Within PBEsol, Ag2ZnIn (No. 65) is found to have a calculated E_g of 0.0 eV.

Within HISS, La3ZnCd (No. 63) is found to have a calculated E_g of 0.0 eV.

Within HSE06, BaIn2PbCl6 (R3) (on the lattice of SrIn2PbCl6) is found to have a calculated E_g of 4.0 eV.

GaAl2PAs2 (No. 156) (1 GPa) was studied in LDA, where its calculated E_g equals 1.1 eV.

Within r2SCAN, Ga2SbBi (No. 122) (same cell size and shape as In2SbBi) is found to have a calculated E_g of 0.0 eV.

Within HSE06, Ba2ScO3 (No. 71) (under uniaxial strain of +1.5% in the [001] direction, other dimensions fixed) is found to have a calculated E_g of 0.0 eV.

Within HSE06, lanthanum oxytelluride (No. 139) (+2.25% strain applied along the [110] axis) is found to have a calculated E_g of 2.7 eV.

Ga5AlP4Bi2 (Pmm2) was studied in HSE06, where its calculated E_g equals 0.3 eV.

Within PBEsol0, Na2TlNbO4 (I-42m) (-3% biaxial strain in the (001) plane, other dimensions held) is found to have a calculated E_g of 5.1 eV.

TiSnS4 (I-4) was studied in evGW0@PBEsol, where its calculated E_g equals 2.7 eV.

Ca3SnPb2Se6 (C2/m) was studied in HSE06, where its calculated E_g equals 0.6 eV.

Within PBEsol, NiCr (No. 51) is found to have a calculated E_g of 0.0 eV.

KRb2YI6 (No. 148) was studied in rMS-RPBEl, where its calculated E_g equals 4.0 eV.

Au5Sn (No. 2) was studied in HSE06, where its calculated E_g equals 0.0 eV. Measurements on Au5Sn (R32) find a band gap of 0 eV (a metal, no gap).

Within PBEsol+DMFT, MnWPt10 (No. 12) (remark: not the ground state) is found to have a calculated E_g of 0.0 eV.

Within HSE06, BaAg2Se2 (I41/amd) is found to have a calculated E_g of 2.8 eV.

ordered Mg0.5Cd0.25Zn0.25S (No. 38) was studied in PBEsol, where its calculated E_g equals 2.1 eV.

MgZr2C (No. 160) was studied in HSEsol, where its calculated E_g equals 0.0 eV.

SrMgCu2Hg2 (No. 164) was studied in HSE06, where its calculated E_g equals 0.0 eV.

Within WC, SrGaTaSe5 (C2/c) is found to have a calculated E_g of 0.0 eV.

Within r2SCAN, ordered Mg0.2Hg0.4Zn0.4Te (No. 160) is found to have a calculated E_g of 0.7 eV.

Ra2MgCaSe4 (P2/m) (on the lattice of Ba2MgCaSe4) was studied in HSE06, where its calculated E_g equals 2.5 eV.

LiAg2NbSe2S2 (P2) was studied in HSE06, where its calculated E_g equals 2.2 eV.

Within HSE06, Ba2Rh2Zn (No. 71) is found to have a calculated E_g of 0.0 eV.

Within LAK, MgMoSe4 (No. 13) is found to have a calculated E_g of 0.0 eV.

cotunnite hafnium dioxide (biaxially strained by +2.4% in the (001) plane, cell otherwise fixed) was studied in MS-B86bl, where its calculated E_g equals 3.7 eV. As measured, unstrained HfO2 (phase not stated) has a band gap of 5.78 eV.

CsCdTlCl6 (P312) (-0.75% biaxial strain in the (0001) plane) was studied in r2SCAN50+SOC, where its calculated E_g equals 6.5 eV.

HgSnSe (No. 67) ((001)-plane biaxial strain: -2%) was studied in HSE06, where its calculated E_g equals 0.0 eV.

BaVBiO6 (P312) was studied in evGW0@PBEsol, where its calculated E_g equals 2.5 eV.

ZnAl2SiO6 (R3) was studied in GW (G₀W₀@HSE06), where its calculated E_g equals 8.0 eV.

2H-NbS2 (P63/mmc) (+2.4% biaxial strain in the (0001) plane) was studied in GFN1-xTB (tight binding) (remark: doubtful: it relaxed to a cell whose proportions differ from the given one's by over 8%), where its calculated E_g equals 0.0 eV. In the lab, unstrained NbS2 (P63/mmc) shows a band gap of 0 eV (a metal, no gap).

TiAl3-type TaPt3 was studied in HISS, where its calculated E_g equals 0.0 eV.